First-principles data

Compound; Symmetry; Case; Theory; Result; expt.
Cs2AgBiCl6 double perovskite; Fm-3m; -; hybrid DFT (HSE06); computed band gap 2.82 eV; band gap = 2.77 eV (elpasolite (double perovskite), powder, indirect)
hexagonal Y2ScOs3; P6_3/mmc, No. 194; without spin polarization; DFT (r2SCAN); volume 19.1 Å³/atom; -
V3Te2; I4/mmm; -; DFT (r2SCAN); formation energy -0.26 eV/atom; -
rhombohedral NiTiF6; R-3, No. 148; -; r²SCAN+U; "capacity on filling it with Li 118 mAh/g; mean voltage of filling it with Li 2.63 V"; -
monoclinic Pd7Se2; P2_1/c, No. 14; -; DFT (PBE); computed band gap 0.00 eV; -
NaBa2CuO3; P4/mmm; -; hybrid DFT (HSE06); computed band gap 3.61 eV; -
monoclinic Cs2GeSi; C2/c, No. 15; -; DFT (r2SCAN); volume 40.4 Å³/atom; -
HfICl; C2/m; -; r²SCAN+rVV10; computed band gap 0.90 eV; -
hexagonal CsTc3Te3; P6_3/m, No. 176; -; DFT (PBEsol); "density 6.93 g/cm³; states at Fermi level 0.80 per eV per atom"; -
tetragonal YNiBi2; P4/nmm, No. 129; -; DFT (r2SCAN); magnetic moment 0.00 μB/atom; -
tetragonal Gd2Mo2O7; I4_1/a, No. 88; -; r²SCAN+U; magnetic moment 1.64 μB/atom; Gd2Mo2O7 (cubic pyrochlore, Fd-3m): saturation moment per atom = 1.436 μB (powder, 2.5 K, magnetisation)
tetragonal ThNBr; P4/nmm, No. 129; without spin polarization; DFT (r2SCAN); bulk modulus 36 GPa; -